First-principles data

compound & symmetry & system & experiment & method & remark & top optical phonon [cm-1] \\
\hline
GdTaO4 & P2/c & +1% biaxial strain in the (001) plane & - & HSE06 & without LO-TO splitting & 811 \\
indium oxide & Pbcn, No. 60 & -0.75% uniaxial strain along [010] & unstrained In2O3 (cubic bixbyite, Ia-3): highest zone-centre phonon = 628 cm⁻¹ (powder, 300 K, Raman scattering) & r2SCAN & without LO-TO splitting & 621 \\
SnPbGe2 & P-4m2, No. 115 & - & - & LDA & without LO-TO splitting & 217 \\
La4Pt & P2/m, No. 10 & - & - & PBEsol & without LO-TO splitting & 131 \\
TaMoAuPt & Pmmm, No. 47 & - & - & rev-vdW-DF2 & without LO-TO splitting & 201 \\
HfScCu & I4mm, No. 107 & - & - & PBEsol & without LO-TO splitting & 196 \\
YCuZnAl & R3m, No. 160 & - & - & PET-MAD-S 1.6 (machine-learned potential) & without LO-TO splitting & 333 \\
Ag2CdVTe4 & I-42m & -1.5% uniaxial strain along [001], other dimensions held & - & PBEsol & without LO-TO splitting & 278 \\
CuHg2BSe4 & I-4, No. 82 & - & - & PBEsol & without LO-TO splitting & 545 \\
Na3SH & Pm-3m, No. 221 & - & - & HSE06 & without LO-TO splitting & 942 \\
AlBAs2 & R3m, No. 160 & +2% biaxial strain in the (0001) plane & - & PBEsol & without LO-TO splitting & 630 \\
Na2K3Br5 & C2/m, No. 12 & - & - & PBEsol & without LO-TO splitting & 151 \\
Ti3MoRu2 & Cmmm, No. 65 & - & - & PET-OMat-S (machine-learned potential) & without LO-TO splitting & 273 \\
GaAl2N2As & P2_1, No. 4 & - & - & r2SCAN & without LO-TO splitting & 668 \\
SnSi6C & P3m1, No. 156 & - & - & GFN1-xTB (tight binding) & without LO-TO splitting & 501 \\
Ca2PtPd & Fm-3m, No. 225 & - & - & HSEsol & without LO-TO splitting & 229 \\
Cs2Te5 & C2/m, No. 12 & - & - & PBEsol & without LO-TO splitting & 150 \\
SrIn4Bi2 & C2/m & - & - & HSE06 & without LO-TO splitting & 131 \\
Bi2GeO5 & Cmc2_1, No. 36 & +3% biaxial strain in the (001) plane, other dimensions held & - & r2SCAN & without LO-TO splitting & 856 \\
Cd2Zn2SeS3 & C2, No. 5 & - & - & Stillinger-Weber (force field) & without LO-TO splitting & 445 \\
MgGa2Se3Te & P1, No. 1 & -0.75% uniaxial strain along [010] & - & PBEsol & without LO-TO splitting & 279 \\
PbZn3Se4 & P-43m & on the lattice of PbZn3S4 & - & PBEsol & without LO-TO splitting & 259 \\
Zr2HgN & Cmcm, No. 63 & on the lattice of Zr2ZnN & - & PBEsol & without LO-TO splitting & 587 \\
ScGaAl & P-6m2, No. 187 & - & - & LDA & without LO-TO splitting & 350 \\